Computed values

monoclinic MnAu [C2/m], (100)-plane biaxial strain: -0.5% by rSCAN => computed band gap 0.00 eV; vs experimental value: unstrained MnAu (phase not stated): band gap = 0 eV (metallic, no gap)
cubic KTaO3 by HSE06@PBE => computed band gap 3.89 eV; vs experimental value: band gap = 3.65 eV (perovskite, cubic, 77 K, second of two analyses, Faraday effect)
cubic Sr2InPO6 [Fm-3m] by PBE0 => computed band gap 3.99 eV
rhombohedral Cd4ZnTe5 [R3m] by mBJ => computed band gap 1.83 eV; vs experimental value: Cd0.8Zn0.2Te (alloy, F-43m): optical gap = 1.57 eV (300 K, transmission cut-on energy, optical transmission)
K6O2BrI [P4/mmm] by r2SCAN => computed band gap 1.36 eV
cubic InAlAs2 [F-43m], with the lattice vectors of InAlP2 by GLLB-SC => computed band gap 1.68 eV
tetragonal LaTaO4 [P-4m2] by HSE06@PBE => computed band gap 3.89 eV
trigonal HfTiSO [P3m1] by SCAN => computed band gap 0.00 eV
hexagonal ZnS [P6_3/mmc] by r2SCAN => computed band gap 0.82 eV; vs experimental value: ZnS (β, F-43m): band gap = 3.54 eV (300 K)
trigonal HgZnOSe [P3m1] by LDA+U => computed band gap 0.00 eV
InSc3O6 [R-3] by HSE06 => computed band gap 5.41 eV
tetragonal ZnPbO2 [P4mm], uniaxially strained by -3% along [100] by HSE06@PBE => computed band gap 2.63 eV
tetragonal CuAlO2 [P4mm] by AM05 (remark: doubtful) => computed band gap 0.00 eV
monoclinic Na2O6BrCl [Cm] by r2SCAN => computed band gap 4.22 eV
fergusonite LaNbO4, (001)-plane biaxial strain: +3% by r2SCAN => computed band gap 4.51 eV; vs experimental value: unstrained LaNbO4 (monoclinic fergusonite, C2/c): band gap = 4.35 eV (powder, UV-vis diffuse reflectance)
rhombohedral Al3GaS6 [R3], uniaxially strained by +2.25% along [0001] by HSE06@PBE => computed band gap 2.59 eV
trigonal MoSiC2 [P3m1], (11-20) in-plane biaxial strain of +4.5%, no out-of-plane cell relaxation by PBEsol => computed band gap 0.00 eV
cubic RbPbI3 [Pm-3m] by PBE0 => computed band gap 2.67 eV
cubic YSn3 [Fm-3m] by r²SCAN+D3(BJ)+SOC => computed band gap 0.00 eV
GaN [P63/mmc] by LDA => computed band gap 1.34 eV; vs experimental value: GaN (wurtzite, P63mc): band gap = 3.44 eV (300 K)
AuCu3-type LaBi3 by r2SCAN => computed band gap 0.00 eV
hexagonal SbNbS4 [P-6m2], (0001)-plane biaxial strain: +2% by MS2 => computed band gap 0.00 eV
hexagonal Hg3Se2Te [P6_3mc], with the lattice vectors of Cd3Se2Te by PBEsol => computed band gap 0.00 eV
orthorhombic HfZr2TiO8 [Cmm2] by PBE0 => computed band gap 4.92 eV
monoclinic ZrSi5N8 [Pm] by PBEsol => computed band gap 2.44 eV
rhombohedral CdZnSeTe [R3m], (10-10)-plane biaxial strain: -1.2% by PBE => computed band gap 0.00 eV
monoclinic NbPO5 [Cc] by r²SCANh (remark: doubtful: the cell's symmetry or starting geometry may have kept it from a lower structure) => computed band gap 3.94 eV
TiFe [Pm-3m] by PW91 => computed band gap 0.00 eV; vs experimental value: band gap = 0 eV (CsCl type, a metal, no gap)
tetragonal Hg2GeSe4 [I-4], with the lattice vectors of Hg2SnSe4 by LDA => computed band gap 0.30 eV; vs experimental value: unstrained Hg2GeSe4 (low-temperature tetragonal, I-4): band gap = 1.17 eV
In5GaS6, sheet, with the lattice vectors of In5GaSe6 by HSE06@PBE => computed band gap 2.01 eV
CaSrSn2O6 [P4/mmm], at 1.5 GPa by HSE06@PBE => computed band gap 3.51 eV
monoclinic B3AlP2As2 [Cm] by PW91 => computed band gap 0.00 eV